DFT results

formula & symmetry & case & method & remark & volume [Å³/atom] & lab value \\
\hline
Pr2Zr2O5S2 & I4/mmm & - & PET-OMat-S (machine-learned potential) & - & 18 & - \\
Ga3BP4 & I-42m & at 3 GPa & MACE-MPA-0 (machine-learned potential) & - & 18 & - \\
cesium hexafluorouranate(V) (CsUF6) & R-3 & - & SevenNet-0 (machine-learned potential) & - & 21 & volume = 19.58 Å³/atom (diffraction) \\
WMo3S2Te6 & Imm2 & +1% biaxial strain in the (010) plane & rev-vdW-DF2 & - & 24 & - \\
C14H14F2N2OZn & P-1 & - & rVV10 & - & 9 & - \\
BaSrMnZn2As2O2 & I4mm & - & DFT (PBEsol) & - & 18 & - \\
lanthanum hexaboride (LaB6) & Pm-3m & - & DFT (PBEsol) & - & 10 & volume = 10.26 Å³/atom (diffraction) \\
SrNi3O4 & Pm-3n & - & OFR2 & - & 10 & - \\
silicon monosulfide (SiS) & Cmc2_1 & +1.5% uniaxial strain along [100] & rVV10 & - & 22 & - \\
Nb2MoAs6 & C222 & - & mBEEF & - & 16 & - \\
Cu3AsS4 & P-43m & -1% biaxial strain in the (111) plane & DFT (PBEsol) & - & 18 & unstrained Cu3AsS4 (Pmn21): volume = 18.37 Å³/atom (diffraction) \\
Cd4HgS4Te & Cm & - & DFT (r2SCAN) & - & 27 & - \\
strontium gallate (SrGa2O4) & Pnma & - & DFT (PBEsol) & - & 11 & SrGa2O4 (P21/c): volume = 14.42 Å³/atom (diffraction) \\
Ta4Pd & I4/m & - & hybrid DFT (HSE06) & - & 17 & - \\
AuFeIBr3 & P1 & - & SevenNet-l3i5+D3(BJ) (machine-learned potential) & doubtful: it relaxed to a cell whose proportions differ from the given one's by over 8% & 30 & - \\
PbHg2Te3 & P-3m1 & at 3 GPa & hybrid DFT (HSE06) & - & 28 & - \\
tricobalt carbide (Co3C) & R-3c & - & PET-OMat-S (machine-learned potential) & - & 10 & - \\
Sn3SeTe2 & I4/mmm & +0.5% uniaxial strain along [001] & PET-MAD-S 1.6 (machine-learned potential) & - & 31 & - \\
Au3VO4 & I-42m & - & MACE-MPA-0 (machine-learned potential) & - & 16 & - \\
GaAl3P2Sb2 & Cm & - & DFT (r2SCAN) & - & 25 & - \\
VNb2WSi4 & Pmmm & at 12 GPa & SevenNet-l3i5 (machine-learned potential) & doubtful: it relaxed to a cell whose proportions differ from the given one's by over 8% & 14 & - \\
LuHgPb & P6_3/mmc & - & MACE-MPA-0 (machine-learned potential) & - & 26 & - \\
Hg2SSe & R3m & R3m order with 12% unlike pairs & DFT (r2SCAN) & - & 28 & - \\
C28H32CdO9 & C2 & - & rVV10 & - & 9 & volume = 9.73 Å³/atom (295 K, diffraction) \\